At the SOGGA level, orthorhombic La-Zn compound LaZn₄ (Cmcm) shows a V/N of 19 A^3/atom. Experimentally, LaZn4 (Cmcm) has a volume of 20.01 Å³/atom (296 K, diffraction).
According to SevenNet-0 (machine-learned potential), orthorhombic Ni-In-Bi compound Ni₂In₃Bi (Fmm2) has a V/N of 20 A^3/atom.
According to HSE06, triclinic BaSiTe₃ (P1̄) has a V/N of 38 A^3/atom.
According to rev-vdW-DF2, orthorhombic scandium indium selenide ScInSe₃ (Cmc2₁) has a V/N of 26 A^3/atom.
At the PET-MAD-S 1.6+D3(BJ) (machine-learned potential) level, monoclinic Hf₅S₈Se₂ (C2/m) shows a V/N of 23 A^3/atom.
According to HSE06, InAlGaN3 (Pmn21) has a V/N of 12 A^3/atom.
According to r2SCAN, tetragonal rubidium thallium tantalum selenide RbTl₂TaSe₄ (I4̄2m) has a V/N of 33 A^3/atom.
According to SevenNet-0 (machine-learned potential), monoclinic Fe-Ni compound Fe₃Ni₈ (C2/m) has a V/N of 11 A^3/atom.
At the PET-OMat-S (machine-learned potential) level, monoclinic SrPb₂Te₂Se (C2) shows a V/N of 34 A^3/atom.
At the r2SCAN level, orthorhombic barium strontium silicide BaSrSi (Pnma) shows a V/N of 36 A^3/atom.
According to PET-OMat-S (machine-learned potential), tetragonal strontium calcium molybdenum oxide SrCaMo₂O₈ (I4̄) has a V/N of 14 A^3/atom.
According to r2SCAN, tetragonal Zr-Fe-Ag compound Zr₄FeAg (P4/mcc) has a V/N of 20 A^3/atom.
According to rev-vdW-DF2, hexagonal manganese sulfide MnS₂ (P6₃mc) has a V/N of 17 A^3/atom. Experimentally, MnS2 (Pa-3) has a volume of 18.76 Å³/atom (diffraction).
According to PBEsol, trigonal KMgSbBr₆ (P312) has a V/N of 34 A^3/atom.
At the PET-MAD-S 1.6 (machine-learned potential) level, orthorhombic Li₂RaGeTe₂Se₂ (Fmm2) shows a V/N of 31 A^3/atom.
According to PET-OMAD-S (machine-learned potential), tetragonal Hf-Ru-Zn compound Hf₄RuZn₃ (P4/mmm) has a V/N of 17 A^3/atom.
According to r2SCAN, monoclinic gallium tantalum oxide GaTaO₄ (C2/m) has a V/N of 13 A^3/atom.
At the PBEsol level, Mg3Y3CuGe2 (P-62m) shows a V/N of 21 A^3/atom.
According to PBEsol, tetragonal Rh-Pd compound Rh₃Pd (P4/mmm) has a V/N of 14 A^3/atom.
According to LDA, trigonal AlSiO₃ (P3̄1m) has a V/N of 11 A^3/atom.
According to r2SCAN, monoclinic cadmium zinc sulfide Cd₂Zn₃S₅ (C2) has a V/N of 22 A^3/atom.
At the r2SCAN level, monoclinic Sr₂ZnNBi (P2₁/m) shows a V/N of 26 A^3/atom.
At the PBEsol level, Fe2Pd2Ni5 (C2/m) shows a V/N of 12 A^3/atom.
According to rev-vdW-DF2, monoclinic Lu₂In₄C₃At₆ (C2/m) has a V/N of 27 A^3/atom.